When rhombohedral Sc$_{4}$In$_{3}$N$_{7}$ in R3m, no. 160 is calculated with r2SCAN, the formation energy is -1.20 eV/atom. When tetragonal Cs$_{2}$SrH$_{4}$ in I4/mmm, no. 139 is calculated with WC, the bulk modulus is 16 GPa. We ran PET-OMat-S (machine-learned potential) on Ta2NbRh9 in P-3m1 and found that its bulk modulus is 249 GPa. We ran rev-vdW-DF2 on MgIrAgAl in F-43m and found that its density of states within about 0.2 eV of the Fermi level is 0.359 states/eV per atom, its mean Fermi velocity is 8.341 10⁵ m/s, its shear modulus (Hill average) is 44.28 GPa, its Young's modulus (Hill average) is 119.9 GPa, its elastic constant C11 is 162.7 GPa and its elastic constant C12 is 123.9 GPa. We ran HISS on rhombohedral CrSiTe$_{3}$ in R$\bar{3}$, no. 148 (+1.6% uniaxial strain along [1-100]) and found that its calculated band gap is 0.95 eV. When unstrained CrSiTe3 (layered rhombohedral R-3) is measured, the band gap is 0.4 eV (single crystal, 300 K, UV-visible absorption). We ran r2SCAN on trigonal LiGaTe$_{2}$ in P3m1, no. 156 and found that its volume is 27.0 Å³/atom. We ran r2SCAN on tetragonal ordered Al$_{2}$CS$_{0.5}$Se$_{0.5}$ in I$\bar{4}$, no. 82 (+1.8% shear strain between [100] and [001]) and found that its calculated smallest direct gap is 1.844 eV. We ran LDA on Ag2ZnPbTe4 in I-4 and found that its bulk modulus is 49 GPa. We ran CHGNet 0.3.0 (machine-learned potential) on orthorhombic YRhIn$_{2}$ in Cmcm, no. 63 (-0.8% biaxial strain in the (100) plane) and found that its lowest optical phonon at the zone centre (negative if imaginary) is 43.48 cm⁻¹. We ran PET-MAD-S 1.6+D3(BJ) (machine-learned potential) on trigonal BaSr$_{2}$Al$_{2}$MoO$_{9}$ in P$\bar{3}$m1, no. 164 and found that its volume is 11.5 Å³/atom. When tetragonal Cr$_{4}$In in I4/m, no. 87 is calculated with MACE-MPA-0 (machine-learned potential), the bulk modulus is 132 GPa. When rhombohedral ordered Sn$_{0.2}$Ge$_{0.8}$ in R3m, no. 160 (at 1.5 GPa) is calculated with PBEsol, the volume is 24.6 Å³/atom. We ran HSE06 on tetragonal ordered BeS$_{0.5}$Se$_{0.5}$ in P$\bar{4}$m2, no. 115 (at 8 GPa) and found that its calculated smallest direct gap is 3.433 eV. We ran r2SCAN on ilmenite-type MnNiO$_{3}$ (-2% biaxial strain in the (0001) plane) and found that its net magnetic moment is 0.20 μB/atom. In experiments on unstrained MnNiO3 (R-3), the saturation moment per atom is 0.088 μB (298 K, room temperature, not ground state). We ran HSE12 on trigonal ordered PbGe$_{0.5}$Si$_{4.5}$ in P3m1, no. 156 and found that its volume is 22.9 Å³/atom. We ran r2SCAN on tetragonal ScAu$_{2}$Sn in P4/mmm, no. 123 and found that its density is 11.83 g/cm³, its mean distance to the nearest neighbour is 2.997 Å, its lattice constant a is 4.364 Å, its lattice constant c is 4.110 Å and its mean distance from the Au site to its 12 nearest neighbours is 3.027 Å. When trigonal CsTlZrF$_{6}$ in P312, no. 149 is calculated with PBEsol (remark: doubtful), the lattice constant c is 5.720 Å. When rhombohedral ordered In$_{0.5}$Ga$_{0.5}$Se in R3m, no. 160 is calculated with PBEsol, the density of states within about 0.2 eV of the Fermi level is 0.285 states/eV per atom, the mean Fermi velocity is 6.594 10⁵ m/s, the shear modulus (Hill average) is 23.73 GPa, the Young's modulus (Hill average) is 62.01 GPa, the elastic constant C11 is 86.24 GPa and the elastic constant C12 is 39.94 GPa. We ran HSE06 on orthorhombic Rb$_{2}$SiP$_{2}$ in Ibam, no. 72 (on the lattice of K2SiP2) and found that its calculated band gap is 2.03 eV. When rhombohedral Cd$_{2}$HgBe$_{2}$S$_{5}$ in R3m, no. 160 is calculated with PBEsol (remark: without LO-TO splitting), the highest zone-center phonon frequency is 624 cm-1. We ran HSE06 on ZrGa2 in Cmcm and found that its density of states within about 0.2 eV of the Fermi level is 0.476 states/eV per atom. When Zn2CdGe3As6 in C2 is calculated with PBEsol, the density of states within about 0.4 eV of the Fermi level is 0.134 states/eV per atom, the shear modulus (Hill average) is 31.18 GPa, the Young's modulus (Hill average) is 80.63 GPa, the highest zone-centre vibration of the computed cell is 270.7 cm⁻¹, the energy of mixing from ZnGeAs2 and CdGeAs2 in the P-4m2 structure is 5.079 meV/atom and the Poisson's ratio (Hill average) is 0.293. When Ti6Nb2VZn3 in Cmmm (-1.2% biaxial strain in the (001) plane) is calculated with r2SCAN, the lowest optical phonon at the zone centre (negative if imaginary) is 31.18 cm⁻¹. When orthorhombic La$_{2}$Rh in Pnnm, no. 58 is calculated with HSE06, the calculated band gap is 0.00 eV. When tetragonal ZnAl$_{2}$Te$_{4}$ in P$\bar{4}$2m, no. 111 is calculated with revTPSS, the calculated band gap is 1.76 eV. When orthorhombic ScNbO$_{4}$ in Cmc2$_{1}$, no. 36 (+1.6% biaxial strain in the (001) plane) is calculated with HSEsol, the volume is 12.6 Å³/atom. When orthorhombic BeZn$_{2}$SSe$_{2}$ in Imm2, no. 44 is calculated with LDA, the calculated band gap is 1.83 eV. When cubic SiF$_{3}$ in Fm$\bar{3}$m, no. 225 is calculated with PBEsol, the formation energy is -2.61 eV/atom. We ran LDA+U on rhombohedral CuSc$_{2}$O in R3m, no. 160 and found that its volume is 13.8 Å³/atom. We ran rev-vdW-DF2 on NbTiMo2Si4 in Pm and found that its density of states within about 0.2 eV of the Fermi level is 0.570 states/eV per atom. When tetragonal LaPd$_{3}$Si in P4mm, no. 99 is calculated with r2SCAN, the phonon-limited resistivity at 300 K is 36.5 μΩ cm. When Rh5Cu in P4/mmm is calculated with WC, the density of states within about 0.2 eV of the Fermi level is 1.333 states/eV per atom.